Computed values

formula, space group, case, lab value, theory, remark, result
RbNdO2, R-3m, "(11-20) face, 3.6 Å slab", -, DFT-r2SCAN, -, largest spin moment on one atom 2.677 μB
platinum(II) sulfide, Fm-3m, -, PtS (P42/mmc): volume 18.36 Å³/atom (diffraction), GFN1-xTB (tight binding), -, volume 17 Å³/atom
Pb2Sn2SeTe3, C2/m, "(1 0 0) face, 14.5 Å slab", -, DFT-r2SCAN, -, ionization potential 5.0 eV
Ti2MoGa2, P4/mbm, -, -, DFT-PBEsol, without LO-TO splitting, highest zone-center phonon 356 cm-1
Re3As7, Im-3m, "Ge_As center (next to 1 As and 3 Re), substitution level 1/28", -, DFT (LDA), -, density of states within about 0.4 eV of the Fermi level 0.428 states/eV per atom
Rb2Ga2As2O, C2/m, -, -, DFT-PBEsol, -, formation energy -0.9 eV/atom
cubic zirconium nitride, -, "Ce_Zr center, substitution level 1/16", -, DFT-PBEsol, -, substitution energy 1.0 eV
K2VCl3F, Immm, -, -, DFT-PBEsol, not the ground state, magnetic moment 0.4 μB/atom
GeSiC, I-4m2, "(1 0 0) face, 8.3 Å slab", -, r²SCAN+D3(BJ), -, work function 4.6 eV
CaNiCN, -, "(100)-oriented slab, thickness ≈ 9 Å, indices referred to the ordered cell, Pb substituted for the outermost Ca", -, DFT (LDA), doubtful, density of states within about 0.2 eV of the Fermi level 0.302 states/eV per atom
YScGa, P4/nmm, -, -, PET-MAD-S 1.6 (machine-learned potential), -, elastic constant C44 39.41 GPa; Poisson's ratio (Hill average) 0.269
Y2Co2Ga, P4/mbm, "V_Ga^{0} center, 30-atom simulation cell", -, DFT-PBEsol, doubtful: it relaxed to a cell whose proportions differ from the given one's by over 8%, density of states within about 0.4 eV of the Fermi level 0.940 states/eV per atom; spin polarisation near the Fermi level -8.26 %; net spin moment of the cell 3.193 μB; largest spin moment on one atom 0.397 μB
monoclinic Ba2BiSbO6, -, -, -, DFT-r2SCAN, -, mean distance from Bi to its 6 nearest neighbours 2.321 Å; mean distance from Sb to its 6 nearest neighbours 2.001 Å
La4Ni3Sb8, P-4m2, "neutral Ni vacancy (site 2 of 3), 30-atom cell, from the pure elements", -, DFT-PBEsol, -, formation energy 0.3 eV
ilmenite-type SnTiO3, R-3, "ultrathin sheet, N = 2 layers", -, rVV10+U, -, electron affinity 3.2 eV
TaMnFe2Co4As4, Pm, -, -, DFT-PBEsol, -, density of states within about 0.4 eV of the Fermi level 0.784 states/eV per atom; spin polarisation near the Fermi level -23.23 %; largest spin moment on one atom 2.930 μB; energy of mixing from MnFeCo2As2 and TaFeCo2As2 in the Pmc21 structure 4.846 meV/atom
Hg6Zn5CdSe4Te8, Fmm2, -, -, DFT-r2SCAN, -, formation energy -0.4 eV/atom
ScPt2Zn, P6_3/mmc, -, -, SCAN+rVV10, -, density of states within about 0.4 eV of the Fermi level 0.389 states/eV per atom
Mg4Zr3TiO12, P-1, -, -, DFT-PBEsol, -, mean electronic relative permittivity 4.966; long-wavelength refractive index (mean over directions) 2.228
VMo2, C2/m, "(0 0 1) face, 13.1 Å slab", -, DFT-r2SCAN, -, surface energy 3.0 J/m2
CaPdGa2Ge, I4mm, "(100) surface, 6.2 Å film", -, MACE-MPA-0 (machine-learned potential), -, surface energy 0.8 J/m2
PdCu2In, P4/mmm, "Fe_Cu center, substitution level 1/16", -, DFT-HSE06, -, substitution energy 0.4 eV
TiMo2Al2, P4/mbm, "(1 0 0) face, 6.7 Å slab", -, DFT-r2SCAN, -, surface energy 2.8 J/m2
OsAl2, I4/mmm, -, -, DFT (LDA), -, volume 13 Å³/atom